LMBJ gives AgIrS2 [R-3m] a me* of 0.37 m_0.

DFT-LDA gives Pt2Rh [P-3m1] an E_f of 0.00 eV per atom.

GGA-PBEsol predicts that RhRbTe2 [R-3m] has an elastic Debye temperature θD of 208.4 K.

r²SCAN predicts that B3N2As [P3m1] (at 2 GPa) has a ρab (phonon-limited, 300 K) of 21.30 μΩ·cm, a ρc (phonon-limited, 300 K) of 39.01 μΩ·cm, a λep of 0.305 and an electron mean free path λ (300 K) of 14.29 nm.

GGA-PBEsol predicts that Bi2Ba2O2Se3 [C2/m] has a me* of 0.33 m_0.

BEEF-vdW predicts that Sn2Au2Ca [P2_1/m] has a theoretical band gap of 0.00 eV.

HLE17 predicts that MoVTi2Si4 [Pmm2] has a theoretical band gap of 0.00 eV.

GW (G0W0 from PBEsol) predicts that GaInSc2O6 [P-3m1] has a theoretical minimum direct energy gap of 3.568 eV.

r2SCAN-L gives YScAg3 [Cmcm] an E_f of -0.23 eV per atom.

r2SCAN+SOC gives Ge3Pb6C [R3m] a theoretical band gap of 0.00 eV.

GGA-PBEsol gives Ca2Cd3Se4Te [Cm] a mean atomic volume of 24.6 Å^3/atom.

optB86b-vdW predicts that MoWNb2 [Fm-3m] has a DOS within ~0.2 eV of EF of 0.587 states/eV per atom and a mean Fermi velocity ⟨vF⟩ of 8.146 10⁵ m/s.

PET-OMat-S (machine-learned potential) gives Zn2RuGa3 [R-3m] (remark: without LO-TO splitting) a maximum zone-center phonon frequency (no LO-TO splitting) of 345 cm-1.

PET-OMat-S (machine-learned potential) gives TiRuAl2 [F-43m] a wavenumber of the lowest-lying optical phonon at the Brillouin zone centre (negative if imaginary) of 177.7 cm-1, a directionally averaged lattice thermal conductivity κL at 300 K of 9.884 W/(m·K) and a directionally averaged lattice thermal conductivity at 300 K without isotope scattering of 10.09 W/(m·K).

r²SCAN gives AlScN2 [R-3m] ([11-20] axis strained uniaxially by -0.8%) a mean atomic volume of 9.8 Å^3/atom.

r2SCAN+D3(BJ) predicts that Pt2TiS3Se3 [P3m1] (-1.5% (0001) biaxial strain) has a wavenumber of the lowest-lying optical phonon at the Brillouin zone centre (negative if imaginary) of 19.26 cm-1.

HSE predicts that RaMgSbH [P3m1] has an E_f of -0.79 eV per atom.

r²SCAN gives Na2Cs2SeTe [P4mm] a wavenumber of the lowest-lying optical phonon at the Brillouin zone centre (negative if imaginary) of 43.99 cm-1, a direction-averaged optical dielectric constant of 3.858, a direction-averaged n(0) of 1.964 and an optical anisotropy Δn (ne − no) of -0.017.

MS2 gives Ba2ScAgO4 [P4/mmm] (remark: doubtful: it includes the strain energy of another functional's geometry) an E_f of -2.52 eV per atom.

r2SCAN+D3(BJ) gives gallium selenide [C2/m] a mean atomic volume of 25.1 Å^3/atom. When GaSe (P63/mmc) is measured, the volume is 24.13 Å³/atom (diffraction).

HSE predicts that Cu3NiY4 [P4/mmm] has a theoretical band gap of 0.00 eV.

r²SCAN gives SnCsTe3 [P-1] a K0 of 11 GPa.

WC predicts that Al3NiCa3Si2 [P-62m] (remark: doubtful: it includes the strain energy of another functional's geometry) has an E_f of -0.48 eV per atom.

PBEsol+DMFT gives ZrVS3Se [P3m1] (on the lattice of ZrSnS3Se) a maximum long-time d-shell magnetic moment in the paramagnetic phase of 1.195 Bohr magnetons, a largest unscreened (instantaneous) d-shell local moment of 2.018 Bohr magnetons and a quasiparticle mass enhancement of 2.175.

r²SCAN gives Cd2Ge2P3Sb [C2] an average nearest-neighbor distance at the 4-coordinate Ge site of 2.419 angstrom.

GGA-PBEsol predicts that Zn2In [C2/m] (remark: doubtful) has a mean Fermi velocity ⟨vF⟩ of 14.81 10⁵ m/s.

DFT-LDA predicts that magnesium cyanamide [R-3m] ([0001] axis strained uniaxially by +2%) has a mean atomic volume of 10.7 Å^3/atom.

HSE predicts that Ag2BaS2 [I4/mmm] has a theoretical band gap of 1.95 eV.

DFT-LDA predicts that CoRhTa2 [P4/mmm] has an E_f of -0.32 eV per atom.

GGA-PBEsol gives ZnV4C2P [P-6m2] (keeping the V4AlC2P lattice) a theoretical band gap of 0.00 eV.

HSE predicts that TiMoWC3 [P-6] has an E_f of -0.10 eV per atom.

HSE predicts that TiHf2SiC4 [P3m1] has an a-axis lattice constant of 3.406 angstrom, a c-axis lattice parameter of 10.97 angstrom, a density of 7.244 g/cc, a mean nearest-neighbor separation of 2.019 angstrom, a shortest C–X distance (X in the first shell) of 1.904 angstrom and a maximum first-shell bond length around carbon of 2.215 angstrom.